1. B2NP (space group P3m1), under uniaxial strain of -0.5% in the [1-100] direction: DFT (LDA) elastic strain energy 0.314 meV/atom, uniaxial stress σ (positive in tension) -2.361 GPa
2. beta-lutetium pyrosilicate, cell parameters taken from Sc2Si2O7: rev-vdW-DF2 effective mass of electrons 0.49 m_0
3. trigonal platinum dibismuthide (space group P31m): DFT-PBE density of states within about 0.4 eV of the Fermi energy 0.431 states/eV per atom
4. CaSnTi2O6 (space group Amm2): DFT-r2SCAN (remark: doubtful) effective mass of electrons 1.41 m_0
5. TiVMnCo (space group P4mm): PET-OMat-S (machine-learned potential) (remark: without LO-TO splitting) highest phonon wavenumber at q = 0 (without LO–TO splitting) 348 1/cm
6. SrNi2As2 (space group P4/nmm): WC density of states within about 0.2 eV of the Fermi energy 0.655 states/eV per atom
7. CuO (copper(II) oxide) (space group P42/mmc): PET-OMat-S (machine-learned potential) GH 24.00 GPa, VRH Young's modulus 68.35 GPa, elastic tensor component C11 206.8 GPa, elastic tensor component C12 76.11 GPa, elastic tensor component C13 129.1 GPa, elastic tensor component C33 342.2 GPa [experiment: CuO (C2/c): shear modulus 47 GPa (polycrystal, measured elastic data extrapolated to full density), Young's modulus 125 GPa (polycrystal, measured elastic data extrapolated to full density)]
8. Ga2AsSb (space group Pmm2): DFT-PBE longest As–X distance (X = first-shell neighbor) 2.554 Å
9. MnAg3 (space group Cmmm): PET-OMat-S (machine-learned potential) (remark: not the ground state) cell volume per atom 17.3 Å³/atom
10. TaNbMoP3 (space group P3m1), biaxially strained by -1% in the (0001) plane: DFT-PBEsol theoretical bandgap energy 0.00 eV
11. MnZn3 (space group P4/mmm): DFT-PBEsol density of states within about 0.4 eV of the Fermi energy 0.439 states/eV per atom, maximum local spin moment 2.870 μB [experiment: MnZn3 (α): ordered moment 2.5 μB (for Mn, neutron diffraction)]
12. Ni3Pd (space group Fm-3m), pressurized to 2.5 GPa: DFT-PBE net spin moment 0.52 μB/atom [experiment: Ni0.75Pd0.25 (alloy, Fm-3m) at ambient pressure: saturation moment per atom 0.59 μB]
13. Li3Co3OF7 (space group Cm): PBE+U net spin moment 0.21 μB/atom
14. TaSbSe5 (space group Cmcm): MACE-MPA-0 (machine-learned potential) (remark: without LO-TO splitting) highest phonon wavenumber at q = 0 (without LO–TO splitting) 262 1/cm
15. CsCl-type TiRu: DFT-r2SCAN elastic tensor component C44 93.38 GPa, Poisson's ratio (Hill) 0.280, polycrystalline longitudinal sound velocity 6.747 km s⁻¹, S-wave velocity of the polycrystalline material 3.728 km s⁻¹, Debye temperature from elastic wave velocities 507.5 K
16. ScGaO3 (space group R32), +2.4% biaxial strain in the (0001) plane: SevenNet-l3i5 (machine-learned potential) (remark: without LO-TO splitting) highest phonon wavenumber at q = 0 (without LO–TO splitting) 602 1/cm
17. KLiTe (space group P4/nmm), +3% biaxial (001) strain at constant perpendicular cell length: WC theoretical bandgap energy 2.32 eV
18. InScO3 (space group P63/mmc), cell parameters taken from InGaO3: DFT-PBEsol effective mass of electrons 0.32 m_0
19. 19H-SiC (space group P3m1), +3% biaxial strain in the (0001) plane: DFT-PBE theoretical bandgap energy 2.05 eV [experiment: unstrained SiC (6H, P63mc): band gap 3.0 eV (UV-Vis-NIR transmission)]
20. hexagonal boron nitride, under uniaxial strain of -1.6% in the [11-20] direction: rev-vdW-DF2 average strain perpendicular to the loading direction 0.138 %
21. Co (space group Fm-3m), +2.4% biaxial strain in the (001) plane: DFT-PBEsol cell volume per atom 10.6 Å³/atom [experiment: unstrained Co (Fm-3m): volume 11.17 Å³/atom (diffraction)]
22. NaNbS2 (space group P63/mmc): PW91 cell volume per atom 18.3 Å³/atom [experiment: volume 17.81 Å³/atom (diffraction)]
23. Ti3CN2 (space group P-3m1), biaxially strained by -0.8% in the (0001) plane: GFN1-xTB (tight binding) elastic strain energy 1.322 meV/atom, mean in-plane stress (negative in compression) -3.563 GPa
24. Co4Ag (space group C2): PET-OMat-S (machine-learned potential) cell volume per atom 12.5 Å³/atom
25. GeHfO4 (space group F-43m): DFT-PBE GH 17.80 GPa, VRH Young's modulus 50.32 GPa, elastic tensor component C11 112.0 GPa, elastic tensor component C12 88.95 GPa, elastic tensor component C44 23.82 GPa, Poisson's ratio (Hill) 0.413
26. NaAlGa (space group P4/nmm): DFT-PBEsol ΔHf -0.06 eV/atom
27. HfTaO4 (space group P-4m2): DFT-PBEsol (remark: doubtful: it includes the strain energy of another functional's geometry) ΔHf -2.93 eV/atom
28. Nb3Mn2CoSi3 (space group Amm2): DFT-PBE theoretical band gap on the k-point mesh, which may exceed the true gap (0 if below 0.1 eV) 0.00 eV
29. cubic potassium hexachlorotellurate (space group Fm-3m), pressurized to 4 GPa: GW (G0W0 from PBE) theoretical minimum direct band gap 3.907 eV
30. Lu2Ni3B6 (space group Cmmm): DFT-PBE length of lattice vector a 7.624 Å, b-axis length 8.565 Å, c 3.424 Å [experiment: a = 7.63, b = 8.625, c = 3.439 Å (diffraction, on the paper's own axes)]
31. cubic potassium tantalum oxide: DFT-PBEsol effective mass of electrons 0.39 m_0 [experiment: electron mass 0.5 m_e (density-of-states, degenerate n-type, Schottky barrier tunnelling)]
32. WS2 (tungsten disulphide), ultrathin sheet, biaxially strained in plane by +0.75%: LDA (VWN)+SOC theoretical bandgap energy 1.56 eV